Simulation summary

Task: estimate the DFT-LDA result for ordered ZnS0.5Se0.5 (R-3m).
Answer: DOS within ~0.2 eV of EF 0.283 states/eV per atom and ⟨vF⟩ 4.012 10⁵ m/s

Q: What does AM05 give for LaLuO3 (P-3m1)?
A: The directional harmonic mean hole mass ⟨1/mh*⟩⁻¹ is 3.823 m0.

Task: estimate the DFT (PBE) result for ScPb2TaO6 (Pmm2) (Pmm2 order with 67% unlike pairs) (remark: doubtful: it includes the strain energy of another functional's geometry).
Answer: formation energy -2.35 eV per atom

Task: estimate the DFT (r2SCAN) result for cobalt aluminate (Fd-3m) (+3.6% biaxial strain in the (001) plane) (remark: without LO-TO splitting).
Answer: highest optical phonon frequency at Γ 751 cm⁻¹
When unstrained CoAl2O4 (Fd-3m) is measured, the highest zone-centre phonon is 755 cm⁻¹ (single crystal, Raman).